formula & space group & system & theory & result & observed \\
\hline
Cu2NiSe3 & P-6m2 & - & PBE & density of states within about 0.4 eV of the Fermi level 0.665 states/eV per atom; spin polarisation near the Fermi level -15.24 %; largest spin moment on one atom 0.408 μB & - \\
NiPdRh4S8 & F-43m & - & PW91 & density of states within about 0.4 eV of the Fermi level 0.628 states/eV per atom & - \\
Hf₅Si₈Ta₃ & Pmm2 & using the Ta₃Ti₅Si₈ cell parameters & PBE & density of states within about 0.4 eV of the Fermi level 0.482 states/eV per atom & - \\
EuSrO2 & P2/m & +2.4% uniaxial strain along [001] & PBE & density of states within about 0.4 eV of the Fermi level 0.542 states/eV per atom; spin polarisation near the Fermi level 81.70 %; largest spin moment on one atom 6.596 μB; energy relative to the unstrained cell 4.156 meV/atom; uniaxial stress, positive in tension 3.359 GPa & - \\
B₂Mn & P6/mmm & under biaxial strain of +3% in the (0001) plane & PBE & density of states within about 0.4 eV of the Fermi level 0.246 states/eV per atom; largest spin moment on one atom 2.313 μB & unstrained B2Mn (P6/mmm): ordered moment = 2.6 μB (powder, for Mn, neutron diffraction) \\
B₅N₈Sb₃ & Pmm2 & using the Al₃B₅N₈ cell parameters & vdW-DF-cx & density of states within about 0.4 eV of the Fermi level 0.244 states/eV per atom & - \\
WMo3Te8 & Pm & +1.5% biaxial strain in the (001) plane & rev-vdW-DF2 & density of states within about 0.4 eV of the Fermi level 0.360 states/eV per atom & - \\
Ba₃Hf₃Mg₂Sb₁₀ & Amm2 & - & PBE & density of states within about 0.4 eV of the Fermi level 0.553 states/eV per atom & - \\
Ge₃Ir₆Si₃Zr & P6̄m2 & - & PW91 & density of states within about 0.4 eV of the Fermi level 0.272 states/eV per atom & - \\
AsP2 & C2/m & - & LDA & density of states within about 0.4 eV of the Fermi level 0.356 states/eV per atom & - \\
Ti2C & Fd-3m & - & PBEsol & density of states within about 0.4 eV of the Fermi level 0.541 states/eV per atom & - \\
InSe₄V & P2₁/c & uniaxial strain ε = -0.5% along [010] & PBEsol & density of states within about 0.4 eV of the Fermi level 0.529 states/eV per atom; spin polarisation near the Fermi level 13.00 %; largest spin moment on one atom 1.463 μB; energy relative to the unstrained cell 0.210 meV/atom; uniaxial stress, positive in tension -0.595 GPa & - \\
MoO₉Re₂ & P4/mmm & - & r²SCAN & density of states within about 0.4 eV of the Fermi level 0.164 states/eV per atom & - \\
B₄In₂NSb₅ & P3m1 & - & PBEsol & density of states within about 0.4 eV of the Fermi level 0.285 states/eV per atom & - \\
O₈TaW₃ & Pmmm & under biaxial strain of -2.25% in the (100) plane & PBE & density of states within about 0.4 eV of the Fermi level 0.426 states/eV per atom; energy relative to the unstrained cell 21.31 meV/atom; mean in-plane stress, positive in tension -12.71 GPa & - \\
MoN₆W₅ & Pmm2 & - & LAK & density of states within about 0.4 eV of the Fermi level 0.467 states/eV per atom & - \\
HfN₃Zr₂ & P2/m & under biaxial strain of -0.75% in the (001) plane & PBE & density of states within about 0.4 eV of the Fermi level 0.316 states/eV per atom; energy relative to the unstrained cell 1.849 meV/atom; mean in-plane stress, positive in tension -3.333 GPa & - \\
Y2Bi2NCl & P3m1 & - & r²SCAN+rVV10 & density of states within about 0.4 eV of the Fermi level 0.516 states/eV per atom & - \\
Co3Ni2Si10 & Immm & -3% biaxial strain in the (001) plane & LAK & density of states within about 0.4 eV of the Fermi level 0.190 states/eV per atom & - \\
Al₃C₄Nb₂ & P6₃/mmc & - & LDA & density of states within about 0.4 eV of the Fermi level 0.151 states/eV per atom & - \\
monoclinic Fe₃Se₄ & - & spin-restricted & r²SCAN & density of states within about 0.4 eV of the Fermi level 0.841 states/eV per atom & - \\
MoN₂W & P3m1 & under biaxial strain of +2% in the (0001) plane & PBEsol & density of states within about 0.4 eV of the Fermi level 0.391 states/eV per atom; energy relative to the unstrained cell 17.73 meV/atom; mean in-plane stress, positive in tension 13.74 GPa & - \\
Li₁₃Sn₅ & P3̄m1 & under 9 GPa pressure & PBEsol & density of states within about 0.4 eV of the Fermi level 0.164 states/eV per atom & - \\
CaMnO₂S & P4/mmm & - & revTPSS & density of states within about 0.4 eV of the Fermi level 0.251 states/eV per atom; largest spin moment on one atom 2.403 μB & - \\
As₂AuCoS₂ & P2₁ & +3% (010) biaxial strain, out-of-plane dimension fixed & PBE & density of states within about 0.4 eV of the Fermi level 0.550 states/eV per atom; energy relative to the unstrained cell 20.65 meV/atom; mean in-plane stress, positive in tension 5.893 GPa & - \\
FeSe & Cmme & under 2 GPa pressure & r²SCAN & density of states within about 0.4 eV of the Fermi level 0.418 states/eV per atom; largest spin moment on one atom 2.591 μB & - \\
WAsI & Pm & -4.5% biaxial strain in the (001) plane & vdW-DF-C09 & density of states within about 0.4 eV of the Fermi level 0.506 states/eV per atom; energy relative to the unstrained cell 55.96 meV/atom; mean in-plane stress, positive in tension -9.396 GPa & - \\
As₂Cl₂CrNb & P2/m & - & PBEsol & density of states within about 0.4 eV of the Fermi level 0.622 states/eV per atom; largest spin moment on one atom 2.183 μB & - \\
O₆ReS & I4/mmm & under 7.5 GPa pressure & r²SCAN+rVV10 & density of states within about 0.4 eV of the Fermi level 0.272 states/eV per atom & - \\
Mg2HgIn2Bi & Pm & - & PBE & density of states within about 0.4 eV of the Fermi level 0.404 states/eV per atom & - \\
Ni2CuPb & P3m1 & - & revPBE & density of states within about 0.4 eV of the Fermi level 0.666 states/eV per atom & - \\
CN₅Ti₆ & P2/m & - & r²SCAN & density of states within about 0.4 eV of the Fermi level 0.383 states/eV per atom & - \\